First-principles data

PBEsol gives a P dopant on an O site (P_O) (4-fold site) in LaSbO4 in C2/c, monoclinic (1 in every 16 substituted) a lattice parameter along the a axis of 7.188 angstrom, a lattice parameter b of 11.29 angstrom, a cell parameter along the c axis of 5.236 angstrom, an average bond length at the dopant site (2 nearest neighbors) of 2.440 angstrom and a ΔV/V (per-atom volumes) of 4.613 %.
SCAN+rVV10 predicts that a neutral Pd vacancy (11-fold site) in PtPd5As in P4/mmm (28-atom cell) has a near-Fermi-level density of states (DOS, window half-width ≈ 0.4 eV) of 0.777 states/eV per atom.
HSE06 gives a (110) film of Ta3Nb4Rh (about 9 Å thick, with V for the outermost Nb) (remark: doubtful) a WF of 4.06 eV.
rVV10 predicts that Hf substituting for Sc in Sc2FeCo3 in R-3m (1 in 8) has a near-Fermi-level density of states (DOS, window half-width ≈ 0.4 eV) of 1.055 states/eV per atom, a spin polarization near EF of -29.67 %, a total spin moment per cell of 16.39 Bohr magnetons and a highest spin moment of any atom of 2.074 Bohr magnetons.
HSE06 predicts that a neutral Sn vacancy (V_Sn) (8-fold site) in Sn3AuPt4La2 in P-4m2, tetragonal (relative to the pure elements, supercell of 30 atoms) (remark: doubtful: it includes the strain energy of another functional's geometry) has an E_f of 1.79 eV.
HSE06 predicts that a Ga dopant on a Cd site (Ga_Cd) in CdMgSi2P4 in I-4, tetragonal (1 in every 4 substituted) has a computed largest energy gap near the Fermi level of 1.729 eV and a computed E_LUMO − E_HOMO of 0.000 eV.
PBEsol gives L12 Pt3Mn a near-Fermi-level density of states (DOS, window half-width ≈ 0.4 eV) of 0.861 states/eV per atom, a spin polarization near EF of 38.51 % and a highest spin moment of any atom of 3.778 Bohr magnetons. Experimentally, it has an ordered moment of 3.6 μB (for Mn, 77 K, neutron diffraction with magnetization).
EAM (force field) gives the (11-20) surface of TiCuAl in P-6m2 (6.3 Å film) a surface energy σ of 1.26 J/m^2.